Calculated properties

Compound	Space group	Case	Functional	Remark	Result	measured
InGaAl2N4	Cm	+2% biaxial strain in the (001) plane	HSE06@PBE	-	calculated lowest direct band-gap energy E_dir 2.755 eV	-
tetragonal Zn2SSe	P-4m2, No. 115	-	PBE+D4	-	VRH shear modulus G 29.99 GPa; isotropic Young's modulus in the Voigt–Reuss–Hill (VRH) scheme 78.76 GPa; elastic constant C11 118.5 GPa; elastic constant C12 33.88 GPa; elastic constant C13 57.77 GPa	-
trigonal Hg3STe2	P3m1, No. 156	[0001] axis strained uniaxially by -0.75%	PBEsol	-	calculated band gap 0.00 eV	-
BeCl2	Ibam	on the lattice of BeBr2	HSE06@PBE	-	calculated band gap 7.62 eV	-
triclinic CuCo2As2O8	P1, No. 1	-	PBE+U	-	ΔH_f -1.50 eV atom⁻¹	-
cubic Rb2SiF6	Fm-3m, No. 225	[111] axis strained uniaxially by -1%	PBEsol	-	cell volume per atom 16.4 Å³/atom	-
hexagonal ThPtPb	P-62m, No. 189	-	r2SCAN	-	calculated band gap 0.00 eV	-
rhombohedral K4ZnP2	R-3m, No. 166	+1% (0001) biaxial strain	PBEsol	without LO-TO splitting	ω_max(Γ) 413 cm-1	unstrained K4ZnP2 (R-3m): highest zone-centre phonon = 415 cm⁻¹ (powder, far-infrared absorption)
BiSbSe3	-	nanosheet	PBE	-	ionization potential (IP) 5.73 eV	-
Sc2GaAlO6	P-6m2	at 4 GPa	PBE	-	hole eff. mass (directional harmonic avg.) 1.112 m₀	-
trigonal CSi3	P-3m1, No. 164	-	PBE	-	cell volume per atom 14.9 Å³/atom	-
rhombohedral CoNiSi4	R-3m, No. 166	-	optB86b-vdW	doubtful: it includes the strain energy of another functional's geometry	ΔH_f -0.43 eV atom⁻¹	-
orthorhombic MnVO4	Cmcm, No. 63	[100] axis strained uniaxially by +3%	LDA	-	density of states within about 0.4 eV of the Fermi energy 0.428 states/eV per atom; DOS spin polarization near E_F -67.28 %; largest local magnetic moment (spin contribution) 1.955 Bohr magnetons; energy relative to the unstrained structure 5.126 meV atom⁻¹; uniaxial stress (tension positive) 5.304 GPa	-
HfVS4	-	sheet, +1.6% uniaxial strain in its plane, at right angles to a shortest lattice vector	PBE	-	magnetic moment 0.17 μ_B/atom	-
monoclinic W4SeS7	Cm, No. 8	-1.6% (100) biaxial strain	GFN1-xTB (tight binding)	doubtful	conduction-band effective mass 0.66 m₀	-
CaPdF6	R-3	-1% biaxial strain in the (0001) plane	PBEsol	-	ε_zz (z normal to the (0001) plane) 0.743 %	-
delafossite LuAgO2	-	-	LDA	-	hole eff. mass (directional harmonic avg.) 0.623 m₀	-
rhombohedral GaAl3O6	R3, No. 146	+2.4% (0001) biaxial strain	r2SCAN	-	conduction-band effective mass 0.36 m₀	-
hexagonal RbC8	P6/mmm, No. 191	+1.5% (0001) biaxial strain	PBE	doubtful	length of lattice vector c 5.726 Å	-
L12 PtNi3	Pm-3m, No. 221	-	PBE	doubtful	mass per unit volume 12.62 g/cm³	-
Ti3Cu2Al2	I4mm	-	r2SCAN	-	ΔH_f -0.28 eV atom⁻¹	-
CsCl-type CsI	Pm-3m	-	PBE	-	cell volume per atom 50.7 Å³/atom	volume = 47.62 Å³/atom (diffraction)
cotunnite-type SnCl2	Pnma	-	PBE0@PBE	-	calculated lowest direct band-gap energy E_dir 4.970 eV	band gap = 3.9 eV (300 K, diffuse reflectance)
tetragonal InTe	-	-	PBE	-	lattice parameter along the a axis 8.614 Å; length of lattice vector c 7.222 Å; mass per unit volume 6.009 g/cm³; average nearest-neighbor distance ⟨d_NN⟩ 3.048 Å; shortest Te–neighbor distance in the first coordination shell 2.860 Å; maximum first-shell Te–neighbour separation r_max 2.860 Å	a = 8.444, c = 7.136 Å (B37), density = 6.29 g/cm³ (tetragonal)